First-principles data

GeF4 (tetrafluorogermane) in C2/c by LDA → cell volume per atom 12.4 Å^3/atom [experimental value: GeF4 (I-43m): volume 16.50 Å³/atom (diffraction)]
Ag5Al4 in Immm by PBEsol → cell volume per atom 16.1 Å^3/atom
ZnTe in R-3m by PET-OMAD-S+D3(BJ) (machine-learned potential) → elastic tensor component C44 15.99 GPa, Poisson's ratio (Hill) 0.249 [experimental value: ZnTe (F-43m): Poisson's ratio 0.3 (isotropic average of measured elastic constants)]
CsCoS2 in Immm, -0.75% biaxial strain in the (100) plane by PET-OMat-S (machine-learned potential) (remark: doubtful: it relaxed to a cell whose proportions differ from the given one's by over 8%) → cell volume per atom 28.4 Å^3/atom